First-principles data

formula; space group; system; experimental value; functional; volume per atom [Å^3/atom]
vanadium(III) nitride; P6_3/mmc; -; VN (Fm-3m): volume = 8.79 Å³/atom (diffraction); DFT-PBEsol; 8
H2CdO2; P-3m1; -; H2CdO2 (Cm): volume = 9.85 Å³/atom (diffraction); r2SCAN+D3(BJ)-ATM; 10
Y2GeSiO7; C2/m; -2% uniaxial strain along [100]; -; PET-OMAD-S (machine-learned potential); 13
Ti9Nb; P-6m2; -3% uniaxial strain along [0001]; -; DFT-r2SCAN; 17
As2HgO6; P-31m; +2.25% biaxial strain in the (0001) plane; unstrained As2HgO6 (P-31m): volume = 11.28 Å³/atom (293 K, diffraction); PBE+D4; 12
CdSnGe2O7; C2; -2% uniaxial strain along [100]; -; MACE-MPA-0 (machine-learned potential); 13
CuAu-ordered copper indium ditelluride; P-4m2; -; CuInTe2 (I-42d): volume = 29.33 Å³/atom (diffraction); DFT (LDA); 28
SnSi7; P-43m; +1% biaxial strain in the (001) plane; -; GFN1-xTB (tight binding); 23
Ga2In2SeTe3; Fmm2; -; -; DFT-PBEsol; 28
AlB2-type zirconium boride; -; -; volume = 10.18 Å³/atom (diffraction); DFT-PBEsol; 10
Ge3Sn3N8; P-6; -; -; DFT-PBE; 15
Co9Ta2W; R3m; +1.5% uniaxial strain along [0001]; -; DFT-PBEsol; 11
Ca2Cd6GeSi; P4mm; -1.6% uniaxial strain along [001]; -; MACE-MPA-0 (machine-learned potential); 24
10H-zinc monosulfide; -; +2% biaxial strain in the (10-10) plane; unstrained ZnS (10-layer polytype, P63mc): volume = 19.76 Å³/atom (diffraction); SevenNet-0 (machine-learned potential); 21
AgNaSe; P4/nmm; -; -; WC; 21
Pd3Au3Sn2; R-3m; -; -; DFT-PBE; 18
GaGe2SbTe5; P3m1; +0.5% biaxial strain in the (0001) plane; -; rev-vdW-DF2; 29
Si2GeO6; C2; -0.8% biaxial strain in the (010) plane; -; rigid-ion Morse (force field); 14
CuGaSeTe; I2_12_12_1; -; -; SevenNet-l3i5+D3(BJ) (machine-learned potential); 24
LaMgO4Y; I4mm; at 6 GPa; -; DFT (LDA); 12
tin(IV) oxide; P1; -; SnO2 (P42/mnm): volume = 11.92 Å³/atom (diffraction); PW91; 27
Ge7Si2Sn; R3m; +1.5% biaxial strain in the (0001) plane; -; DFT-PBE; 25
Co3PtS2Si; R-3m; at 10 GPa; -; DFT-PBEsol; 12
MoN2W; P-3m1; -; -; MACE-MPA-0 (machine-learned potential); 10